Computed values

1. quartz (SiO2) in P3121, No. 152, antimony-for-silicon substitution (Sb_Si), Sb doping level: 16.7%: PBEsol net spin magnetisation per cell 1 Bohr magnetons, maximum local spin moment 0.218 Bohr magnetons
2. SnO2, film with its surfaces parallel to the (100) planes, thickness: approx. 11 Å: PBE conduction band minimum below the vacuum level 6.39 eV
3. β-Ga2Se3(010) surface in Cc, No. 9, 11.7 Å thick: HSE06@PBE conduction band minimum below the vacuum level 3.78 eV
4. ordered Si1.5Ge1.5N4 in Pm, No. 6: LDA (remark: doubtful: it includes the strain energy of another functional's geometry) mixing enthalpy with respect to P63/m Si3N4 and P63/m Ge3N4 14.69 meV atom⁻¹
5. LuTaO4 in P2/c, No. 13: MACE-MPA-0 (machine-learned potential) V/N 12.6 A^3/atom; vs experimental value: volume = 11.92 Å³/atom (diffraction)
6. hexagonal MoTe2, atomically thin sheet, 2 monolayers: rev-vdW-DF2 mean distance to the closest neighbouring atom 2.729 Å, geometric thickness (center to center of the outermost atoms) 10.65 Å, average spacing between adjacent layers 7.026 Å
7. Cu(311) surface, 9.7 Å thick: PW91 E_vac − EF 4.29 eV; vs experimental value: work function = 4.42 eV ((311) face)
8. rock salt ZnO: PBEsol+D3(BJ) computed electronic band gap 0.91 eV; vs experimental value: ZnO (phase not stated): band gap = 3.2 eV (probably optical gap)
9. Al2PN in P-4m2, No. 115: LDA (remark: doubtful: it includes the strain energy of another functional's geometry) mixing enthalpy with respect to F-43m AlN and F-43m AlP 287.2 meV atom⁻¹
10. β-Si3N4 in P63/m, No. 176, oxygen-for-nitrogen substitution (O_N) (site 1 of 2), 1 of 16 replaced: PBEsol (remark: doubtful) computed largest spacing between adjacent energy levels near the Fermi level 4.084 eV; vs experimental value: undoped Si3N4 (cubic spinel, Fd-3m): band gap = 4.8 eV (powder, soft X-ray absorption and emission spectroscopy)
11. MgO(001) surface, 4.2 Å thick: r2SCAN (remark: doubtful: it includes the strain energy of another functional's geometry) surface energy γ 1.16 J m⁻²; vs experimental value: surface energy = 1.15 J/m² ((001) face, extrapolated to 0 K)
12. In3P2As in P-3m1, No. 164, neutral indium vacancy (V_In) (next to 3 As and 3 P), 24-atom simulation cell, with respect to the elemental phases: LDA (remark: doubtful: it includes the strain energy of another functional's geometry) formation enthalpy 2.32 eV
13. MnAu2Al in Fm-3m, (110) surface, 6.8 Å film: PBE D(E) averaged from about 0.2 eV below to about 0.2 eV above EF 0.492 states/eV per atom, spin polarization near the Fermi level -17.15 %, maximum local spin moment 4.082 Bohr magnetons
14. Ge2Si(100) surface in Imma, No. 74, hydrogen-terminated film, 7.9 Å thick: r2SCAN+rVV10 IP 4.64 eV
15. Si9C in R3m, No. 160: r2SCAN D(E) averaged from about 0.2 eV below to about 0.2 eV above EF 0.037 states/eV per atom
16. HfZrO4 in C2/m, sheet, 1 layer: GLLB-SC computed electronic band gap 7.60 eV
17. ordered Ge0.25Si0.75 in Cmcm, No. 63, neutral silicon on the germanium site (Si_Ge), supercell of 32 atoms: PBEsol average outward displacement of the defect's nearest neighbors -0.037 Å, maximum host-atom displacement Δr_max 0.038 Å
18. ordered Ta0.5Nb0.5N in P-6, No. 174: PET-OMAD-S (machine-learned potential) Hill-averaged shear modulus GH 164.7 GPa, polycrystalline Young's modulus (Hill) 412.9 GPa, elastic stiffness c11 460.6 GPa, elastic stiffness c12 206.8 GPa, elastic stiffness c13 146.9 GPa, elastic stiffness c33 593.5 GPa
19. GaAlP2 in I-42d, (110) surface, 7.7 Å film: PBE IP 5.59 eV
20. ordered Ge0.5Si0.5O2(100) surface in Cmmm, No. 65, 12.3 Å thick: PBEsol IP 8.05 eV
21. ordered Si1.5Ge0.5C in Pmm2, No. 25, neutral silicon on the germanium site (Si_Ge), supercell of 24 atoms: PBEsol D(E) averaged from about 0.4 eV below to about 0.4 eV above EF 0.131 states/eV per atom
22. SbSeI in Pnma, No. 62: PET-OMat-S+D3(BJ) (machine-learned potential) V/N 30.7 A^3/atom; vs experimental value: volume = 31.15 Å³/atom (diffraction)
23. CoAgAl2(110) surface in P4/mmm, No. 123, 8.2 Å thick: MACE-MPA-0 (machine-learned potential) surface energy γ 1.30 J m⁻²
24. BaTaNO2 in P4/mmm, No. 123: PBEsol mass density 8.806 g cm⁻³, mean distance to the closest neighbouring atom 2.216 Å, length of lattice vector a 4.089 Å, c-axis length 4.107 Å, average distance from Ba to its 8 nearest neighbors 2.895 Å